Calculated properties

Task: estimate the DFT (PBE) result for C16 Zr2Ni in I4/mcm (-1.6% biaxial strain in the (001) plane).
Answer: V/N 18.2 Å³/atom
Experimentally, unstrained Zr2Ni (I4/mcm) has a volume of 18.47 Å³/atom (diffraction).

Q: What does r2SCAN meta-GGA give for Co6ZnGeC2 in P4/mmm (+0.8% biaxial strain in the (001) plane)?
A: The V/N is 10.2 Å³/atom.